Calculated properties

Q: What does PBE+D3(BJ) give for NaAlBr₄ (sodium tetrabromoaluminate) in #65?
A: The volume per atom is 27.3 Å³ per atom.

Task: estimate the SevenNet-l3i5 (machine-learned potential) result for LiSbOTe in R3m.
Answer: volume per atom 20.6 Å³ per atom

Q: What does MACE-MPA-0 (machine-learned potential) give for Bi₂ZnBa₂ in #72 (-3% equibiaxial strain in (010))?
A: The volume per atom is 36.9 Å³ per atom.
In the lab, unstrained Bi2ZnBa2 (Ibam) shows a volume of 36.96 Å³/atom (200 K, diffraction).

Task: estimate the PBE result for ordered In₀.₂₅Ga₀.₅Al₀.₂₅Sb in #8.
Answer: volume per atom 31.6 Å³ per atom

Task: estimate the LDA result for MoWTaP₃ in #156.
Answer: volume per atom 14.5 Å³ per atom

Task: estimate the PBEsol result for MoTi₅N₆ in #12 (uniaxially strained by -1.2% along [001]).
Answer: volume per atom 9.3 Å³ per atom

Task: estimate the PBE result for Mo₃VGe₄Si₄ in #44 (+2.4% equibiaxial strain in (001)).
Answer: volume per atom 14.9 Å³ per atom

Q: What does PBEsol give for ordered Mg₀.₅Cd₀.₂₅Hg₀.₂₅Te in #8 (+1.5% equibiaxial strain in (001))?
A: The volume per atom is 34.3 Å³ per atom.

Q: What does WC give for LaB6 in Pm-3m (at 2 GPa)?
A: The volume per atom is 10.0 Å³ per atom.
Experiment gives LaB6 (Pm-3m) at ambient pressure a volume of 10.26 Å³/atom (diffraction).

Q: What does PBE give for NbW in Pm-3m?
A: The volume per atom is 17.1 Å³ per atom.

Task: estimate the PBE result for wolframite nickel(II) tungstate (-0.75% equibiaxial strain in (001)).
Answer: volume per atom 10.8 Å³ per atom
When unstrained NiWO4 (P2/c) is measured, the volume is 10.65 Å³/atom (diffraction).

Q: What does PBE+U give for Co₂Rb₃F₉ in #194?
A: The volume per atom is 16.9 Å³ per atom.